crystal, space group, system, experimental value, functional, remark, result
Ti2NbRu3, P4/mmm, -, -, PET-OMat-S (machine-learned potential), -, ΔHf -0.6 eV atom⁻¹
ordered In0.5Al0.5N, "R3m, rhombohedral", -, -, PET-OMAD-S (machine-learned potential), -, mean atomic volume 13 A^3/atom
NiCuAl2, "P4/mmm, tetragonal", -, -, DFT-PBEsol, -, "elastic tensor component C13 132.0 GPa; elastic tensor component C33 188.9 GPa; elastic tensor component C44 117.9 GPa; direction-averaged Drude plasma frequency 6.662 eV; bare in-plane plasma frequency ωp,ab 6.887 eV; c-axis Drude plasma frequency 6.187 eV"
orthorhombic iron(II) disulfide, -, uniaxially strained by -1.5% along [001], unstrained FeS2 (Pnnm): volume = 13.61 Å³/atom (diffraction), DFT (LDA), -, mean atomic volume 13 A^3/atom
cesium auride, "Pm-3m, cubic", -, volume = 38.71 Å³/atom (diffraction), DFT-r2SCAN, -, mean atomic volume 39 A^3/atom
LiYTe2, "R-3m, rhombohedral", -, -, DFT-PBEsol, -, mean atomic volume 27 A^3/atom
TaMo2, "I4/mmm, tetragonal", -, -, DFT-r2SCAN, -, mean atomic volume 16 A^3/atom
HfNb3C4, "Pm-3m, cubic", -, -, DFT-PBE, -, electronic density of states near the Fermi level (within about 0.4 eV) 0.334 states/eV per atom; maximum zone-centre phonon frequency ω_max of the modelled cell 638.8 cm-1
CsCl-type TiRu, -, -, volume = 14.47 Å³/atom (diffraction), DFT-PBE, -, mean atomic volume 15 A^3/atom
rock-salt barium selenide, -, under 1 GPa, BaSe (Fm-3m) at ambient pressure: band gap = 3.6 eV, HSE06@PBE, -, computed VBM–CBM gap 2.7 eV
B2 IrAl, -, -, -, PET-MAD-S 1.6 (machine-learned potential), -, mean atomic volume 13 A^3/atom
Sc4SeS3, Pm-3m, -, -, optB88-vdW, doubtful: it includes the strain energy of another functional's geometry, ΔHf -2.0 eV atom⁻¹
hcp hafnium, -, under 4.5 GPa, "Hf (P63/mmc) at ambient pressure: band gap = 0 eV (a metal, no gap)", WC, -, computed VBM–CBM gap 0.0 eV
cadmium telluride, -, -, "band gap = 1.5 eV (sphalerite, at Γ)", DFT (LDA), -, computed direct band gap 0.646 eV
NaCl-type calcium telluride, -, (111) in-plane biaxial strain of -1%, -, DFT-PBEsol, -, computed direct band gap 2.374 eV
ordered Cd0.5Zn0.5S, "P3m1, trigonal", -, -, DFT-PBEsol, -, mean atomic volume 22 A^3/atom